[r2SCAN meta-GGA] CsI₃ (space group No. 62): theoretical maximum bandgap in the neighbourhood of the Fermi energy = 2.063 eV, theoretical E_LUMO − E_HOMO = 2.063 eV; vs measured: band gap 1.79 eV (single crystal)
[WC] WTa(010) (space group No. 65), 9.2 Å thick: mean density of states in a window of roughly ±0.2 eV centred on E_F = 0.829 states/eV per atom
[DFT-LDA] In₃PAs₂ (space group No. 44) (remark: doubtful): θ_D from elastic constants = 251.5 K
[DFT (PBE)] ScAl2InN4 (space group Cmmm): heat of formation = -0.78 eV atom⁻¹
[DFT (PBE)] Cr₂CdS₄ thiospinel: maximum spin magnetic moment on a single atom = 2.721 Bohr magnetons; vs measured: ordered moment 3 μB (normal cubic spinel, single crystal, for Cr, 2 K, SQUID magnetometry)
[DFT (PBE)] Mg5Al3 (space group Amm2): theoretical density = 2.087 g/cm^3, average nearest-neighbor distance = 3.001 Å, unit cell dimension a = 5.008 Å, cell length b = 6.087 Å, c = 10.57 Å, average bond length from Mg to its 12 closest atoms = 3.058 Å
[WC] AlGa₂InO₆ (space group No. 8), neutral vacant O site (Va_O) (next to 1 Al and 2 Ga), 30-atom supercell: theoretical maximum bandgap in the neighbourhood of the Fermi energy = 1.530 eV, theoretical E_LUMO − E_HOMO = 1.530 eV
[MACE-MPA-0+D3(BJ) (machine-learned potential)] Sn4Se3S5 (space group Cm): bulk modulus B_0 = 35 GPa
[DFT (PBEsol)] δ-MoN (space group P63mc), neutral N vacancy (site 2 of 2), 32-atom cell, Mo-rich: E_f = 0.79 eV
[rigid-ion Morse (force field)] SnZrSr₂O₆ (space group No. 225): bulk modulus B_0 = 167 GPa
[DFT (PBEsol)] B1 LiCl(001), 5.1 Å thick: surface energy γ = 0.16 J/m2
[DFT (PBEsol)] HfGeO4 (space group Pmn21), V substituting for Hf, 1 in 4: unit cell dimension a = 3.028 Å, cell length b = 9.244 Å, c = 4.576 Å, average distance from the dopant site to its 6 nearest neighbors = 1.948 Å, volume change per atom = -3.012 %